TlSn2I5 in I4/mcm by HSE06 -> calculated band gap 1.94 eV; vs observed: band gap 2.14 eV (indirect)
Mo5Re3 in P-4m2 by r2SCAN -> calculated band gap 0.00 eV
HfW3O8 in P3m1 by HSE06 -> calculated band gap 1.95 eV
Ti4AlGeC2 in P-6m2 by r2SCAN -> calculated band gap 0.00 eV
BiCdO2I in Cmcm by r2SCAN+rVV10 -> calculated band gap 1.94 eV; vs observed: BiCdO2I (alloy, I4/mmm): band gap 2.52 eV (nanostructure, optical absorption edge)
SrNF in P-3m1 by rev-vdW-DF2 -> calculated band gap 0.96 eV
Pd4Be3 in I4/mmm by r2SCAN -> calculated band gap 0.00 eV
LiSnN in P63mc by r2SCAN+rVV10 -> calculated band gap 1.17 eV
Zn3Se6O13 in C2/c by r2SCAN -> calculated band gap 2.12 eV
HfZrI4 in P21/m by r2SCAN+rVV10 -> calculated band gap 0.31 eV
SrSbH in P21/m by r2SCAN -> calculated band gap 0.00 eV
KAu4Cd2 in I4/mmm by r2SCAN -> calculated band gap 0.00 eV